Calculated properties

PBEsol predicts that cubic dirubidium sulfide (+2.25% uniaxial strain along [001]) has a Hill shear modulus of 8.01 GPa, an E_Hill of 20.83 GPa, an E(ε) − E(0) of 0.989 meV atom⁻¹, a stress along the uniaxial loading direction (positive for tension) of 0.586 GPa and a Poisson's ratio (Hill) of 0.301.

MACE-MPA-0 (machine-learned potential) gives IrMoTaW in F4̄3m, no. 216 a Hill shear modulus of 40.84 GPa, an E_Hill of 116.8 GPa, a C11 of 290.9 GPa, a C12 of 269.9 GPa, a C44 of 91.78 GPa and a Poisson's ratio (Hill) of 0.430.

PET-OMAD-S (machine-learned potential) gives BaCd in R-3m a Hill shear modulus of 13.04 GPa, an E_Hill of 32.96 GPa, a C11 of 43.27 GPa, a C12 of 14.65 GPa, a C13 of 11.81 GPa and a C33 of 46.22 GPa.

PET-MAD-S 1.6 (machine-learned potential) predicts that KScTe2 in R-3m has a Hill shear modulus of 24.17 GPa, an E_Hill of 54.04 GPa, a C11 of 58.18 GPa, a C12 of 9.28 GPa, a C13 of 8.08 GPa and a C33 of 46.33 GPa.

PBEsol gives Si₃Sn in P3m1, no. 156 (-2% biaxial strain in the (0001) plane) a Hill shear modulus of 38.23 GPa, an E_Hill of 99.58 GPa, a C11 of 134.8 GPa, a C12 of 70.43 GPa, a C13 of 41.89 GPa and a C33 of 177.9 GPa.

PET-OMAD-S (machine-learned potential) gives α-cristobalite germanium oxide a Hill shear modulus of 22.93 GPa, an E_Hill of 49.32 GPa, a C11 of 40.80 GPa, a C12 of 4.83 GPa, a C13 of 10.72 GPa and a C33 of 40.52 GPa. In experiments on GeO2 (amorphous), the Young's modulus is 43 GPa. In experiments on GeO2 (amorphous, vitreous), the shear modulus is 18.9 GPa (77 K).

PBEsol gives baddeleyite-type titanium(IV) oxide a Hill shear modulus of 102.5 GPa, an E_Hill of 262.2 GPa, a Poisson's ratio (Hill) of 0.279, a polycrystalline longitudinal sound velocity of 8.509 km/s and a polycrystalline transverse sound velocity of 4.708 km/s. Experimentally, TiO2 (P42/mnm) has a Young's modulus of 273 GPa (density 4200 kg/m3, read from graph). Experimentally, TiO2 (phase not stated) has a shear modulus of 111 GPa. Experimentally, TiO2 (rutile, P42/mnm) has a Poisson's ratio of 0.28, a longitudinal speed of sound of 9.2 km/s (polycrystal) and a transverse speed of sound of 5400 m/s (average value).

PET-OMAD-S (machine-learned potential) gives Ta4AsP3 in C2 a Hill shear modulus of 104.3 GPa, an E_Hill of 265.9 GPa, a highest Γ-point phonon frequency of the simulation cell of 401.6 cm^-1, an enthalpy of mixing ΔH_mix from the I41md end members TaP and TaAs of 9.282 meV atom⁻¹, a Poisson's ratio (Hill) of 0.275 and a polycrystalline longitudinal sound velocity of 5.369 km/s.

PBE predicts that rock-salt ZnO in Fm-3m has a Hill shear modulus of 61.82 GPa, an E_Hill of 165.2 GPa, a C11 of 221.5 GPa, a C12 of 140.8 GPa and a C44 of 82.31 GPa. Measurements on ZnO (P63mc) find a Young's modulus of 123.5 GPa (polycrystal, 298 K). Measurements on ZnO (hexagonal, P63mc) find a shear modulus of 45 GPa (polycrystal, 293 K).

Stillinger-Weber (force field) predicts that HgS₂Zn in P3m1, no. 156 has a Hill shear modulus of 28.08 GPa, an E_Hill of 76.04 GPa, a C11 of 130.3 GPa, a C12 of 67.35 GPa, a C13 of 63.89 GPa and a C33 of 130.0 GPa.

PBEsol gives AlAs₂B in P4̄m2, no. 115 a Hill shear modulus of 61.90 GPa, an E_Hill of 152.8 GPa, a C11 of 186.5 GPa, a C12 of 27.74 GPa and a C13 of 62.72 GPa.

PBEsol predicts that SeTeZn₂ in P4̄m2, no. 115 has a Hill shear modulus of 25.18 GPa, an E_Hill of 65.59 GPa, a highest Γ-point phonon frequency of the simulation cell of 195.9 cm^-1, an enthalpy of mixing ΔH_mix from the F4̄3m end members ZnSe and ZnTe of 22.82 meV atom⁻¹, a Poisson's ratio (Hill) of 0.303 and a polycrystalline longitudinal sound velocity of 3.994 km/s.

PET-OMAD-S (machine-learned potential) predicts that CaGaHSn in P3m1, no. 156 has a Hill shear modulus of 25.58 GPa, an E_Hill of 64.62 GPa, a C11 of 99.42 GPa, a C12 of 36.12 GPa, a C13 of 28.42 GPa and a C33 of 50.31 GPa.

PET-OMAD-S (machine-learned potential) predicts that Al₄AsP₃ in P4̄m2, no. 115 has a Hill shear modulus of 40.83 GPa, an E_Hill of 104.5 GPa, a C11 of 141.9 GPa, a C12 of 34.68 GPa, a C13 of 60.42 GPa and a C33 of 115.0 GPa.

PBEsol predicts that α-CsCl in Pm-3m has a Hill shear modulus of 10.91 GPa, an E_Hill of 27.40 GPa, a C11 of 37.77 GPa, a C12 of 9.13 GPa, a C44 of 9.09 GPa and a Poisson's ratio (Hill) of 0.255. Experimentally, it has a shear modulus of 10 GPa (cubic, 293 K, polycrystal average from single-crystal data), a Young's modulus of 25 GPa (cubic, 293 K, polycrystal average from single-crystal data), a C11 of 36.6 GPa, a C12 of 8.82 GPa (CsCl type, single crystal, 298 K, adiabatic), a C44 of 8.07 GPa (cubic, single crystal, 298 K) and a Poisson's ratio of 0.264 (isotropic value compiled from measured elastic data).

PBEsol predicts that GeMg₈Sn₃ in Pm3̄m, no. 221 has a Hill shear modulus of 29.08 GPa, an E_Hill of 71.93 GPa, a highest Γ-point phonon frequency of the simulation cell of 293.2 cm^-1, an enthalpy of mixing ΔH_mix from the Fm3̄m end members Mg₂Ge and Mg₂Sn of 11.08 meV atom⁻¹, a Poisson's ratio (Hill) of 0.237 and a polycrystalline longitudinal sound velocity of 4.891 km/s.

PBEsol gives Al₃InSb₄ in P4̄3m, no. 215 a Hill shear modulus of 26.29 GPa, an E_Hill of 67.27 GPa, a C11 of 74.99 GPa, a C12 of 38.80 GPa and a C44 of 33.76 GPa.

PET-OMAD-S (machine-learned potential) gives NbTaMo2 in Cmmm a Hill shear modulus of 60.05 GPa, an E_Hill of 164.5 GPa, a Poisson's ratio (Hill) of 0.369, a polycrystalline longitudinal sound velocity of 4.950 km/s, a polycrystalline transverse sound velocity of 2.252 km/s and a Debye temperature derived from elastic moduli of 297.9 K.

PET-OMat-S (machine-learned potential) gives PdRuGe in F-43m a Hill shear modulus of 53.64 GPa, an E_Hill of 145.7 GPa, a C11 of 238.8 GPa, a C12 of 161.8 GPa, a C13 of 113.5 GPa and a C33 of 287.9 GPa.

PBEsol gives niobium iron antimonide in F4̄3m, no. 216 (at 3 GPa) a Hill shear modulus of 91.21 GPa, an E_Hill of 237.1 GPa, a C11 of 362.3 GPa, a C12 of 115.3 GPa and a C44 of 74.32 GPa.

PBEsol gives CdMgS₂ in R3m, no. 160 a Hill shear modulus of 17.38 GPa, an E_Hill of 47.57 GPa, a C11 of 90.33 GPa, a C12 of 49.13 GPa and a C13 of 42.52 GPa.

PBEsol gives GeMg₄Pb in P4/mmm, no. 123 a Hill shear modulus of 31.68 GPa, an E_Hill of 77.16 GPa, a highest Γ-point phonon frequency of the simulation cell of 306.0 cm^-1, an enthalpy of mixing ΔH_mix from the Fm3̄m end members Mg₂Pb and Mg₂Ge of 20.7 meV atom⁻¹, a Poisson's ratio (Hill) of 0.218 and a polycrystalline longitudinal sound velocity of 4.483 km/s.

PET-OMat-S (machine-learned potential) predicts that N₄Nb₂TaZr in P4mm, no. 99 has a Hill shear modulus of 103.8 GPa, an E_Hill of 277.3 GPa, a C11 of 459.3 GPa, a C12 of 281.4 GPa, a C13 of 152.1 GPa and a C33 of 458.6 GPa.

PBEsol gives ScGaAl2N4 in P-42m (+1.2% biaxial strain in the (001) plane) a Hill shear modulus of 76.35 GPa, an E_Hill of 199.9 GPa, a C11 of 242.7 GPa, a C12 of 134.1 GPa and a C13 of 149.0 GPa.

PET-OMat-S (machine-learned potential) predicts that CLi₂P₂ in I4/mmm, no. 139 has a Hill shear modulus of 5.36 GPa, an E_Hill of 14.83 GPa, a C11 of 38.32 GPa, a C12 of 10.41 GPa, a C13 of 15.91 GPa and a C33 of 30.94 GPa.

PBEsol gives boron nitride in F4̄3m, no. 216 a Hill shear modulus of 388.3 GPa, an E_Hill of 872.2 GPa, a C11 of 792.4 GPa, a C12 of 182.3 GPa, a C44 of 456.3 GPa and a Poisson's ratio (Hill) of 0.123. As measured, BN (F-43m) has a shear modulus of 405 GPa (cubic, polycrystal, 298 K, binderless sintered, grain size 2-12 um), a Young's modulus of 850 GPa (cubic, ceramic, 298 K), a C11 of 820 GPa, a C12 of 190 GPa (cubic, 298 K), a C44 of 480 GPa (cubic) and a Poisson's ratio of 0.12 (cubic).

RPBE predicts that GeSiSn₂ in P4̄m2, no. 115 has a Hill shear modulus of 31.29 GPa, an E_Hill of 76.63 GPa, a C11 of 91.55 GPa, a C12 of 16.99 GPa, a C13 of 30.78 GPa and a C33 of 77.10 GPa.

PBEsol predicts that RbS₂Y in R3̄m, no. 166 (-1% biaxial strain in the (0001) plane) has a Hill shear modulus of 29.54 GPa, an E_Hill of 73.82 GPa, a C11 of 94.04 GPa, a C12 of 26.99 GPa and a C13 of 27.79 GPa.

PET-OMat-S (machine-learned potential) predicts that AgAlNi in I4mm, no. 107 has a Hill shear modulus of 42.10 GPa, an E_Hill of 113.2 GPa, a C11 of 148.2 GPa, a C12 of 114.8 GPa, a C13 of 105.2 GPa and a C33 of 145.1 GPa.

PBEsol gives MgO₂Zn in R3m, no. 160 (+1.5% uniaxial strain along [11-20]) a Hill shear modulus of 42.04 GPa, an E_Hill of 113.9 GPa, an E(ε) − E(0) of 0.794 meV atom⁻¹, a stress along the uniaxial loading direction (positive for tension) of 1.656 GPa and a Poisson's ratio (Hill) of 0.354.

PBEsol predicts that zinc blende ZnTe (-0.5% biaxial strain in the (111) plane) has a Hill shear modulus of 24.22 GPa, an E_Hill of 63.19 GPa, an E(ε) − E(0) of 0.813 meV atom⁻¹, a Poisson's ratio (Hill) of 0.304 and a polycrystalline longitudinal sound velocity of 3.860 km/s. Experiment gives ZnTe (F-43m) a Young's modulus of 61 GPa (literature aggregate value). Experiment gives unstrained ZnTe (F-43m) a shear modulus of 23.5 GPa, a Poisson's ratio of 0.31 and a longitudinal speed of sound of 3.8 km/s (298 K).

PBE+D3 gives BIn₂P₃ in I4̄m2, no. 119 a Hill shear modulus of 39.14 GPa, an E_Hill of 101.0 GPa, a C11 of 135.3 GPa, a C12 of 32.75 GPa and a C13 of 59.67 GPa.